First-principles data

With HSE06, we obtain for YPb$_{3}$ [Pm$\bar{3}$m] a V/N of 28.7 Å³/atom. Experiment gives it a volume of 28.05 Å³/atom (diffraction).
With GGA-PBEsol, we obtain for N-site H (site 2 of 2) in CrWN$_{2}$ [Cm] (site fraction 1/16) a unit cell dimension a of 4.906 Å, a lattice parameter b of 2.867 Å, a unit-cell parameter c of 5.455 Å, an average bond length at the dopant site (6 nearest neighbors) of 2.020 Å and a relative change in volume per atom of -1.464 %.